DFT results

1. AlSi4C4N (No. 36): r2SCAN shear modulus G 183 GPa, E-modulus 432 GPa
2. MnAg3 (No. 123): r2SCAN shear modulus G 38 GPa, E-modulus 102 GPa
3. silicon dioxide (SiO2) (No. 12): r2SCAN shear modulus G 50 GPa, E-modulus 128 GPa [measured: SiO2 (P3221): shear modulus = 44.1 GPa (single crystal, Hill average of measured single-crystal constants); SiO2 (amorphous, fused silica): Young's modulus = 72 GPa (fibre)]
4. Sb4As2Te3 (No. 164): r²SCAN+D4 shear modulus G 23 GPa, E-modulus 57 GPa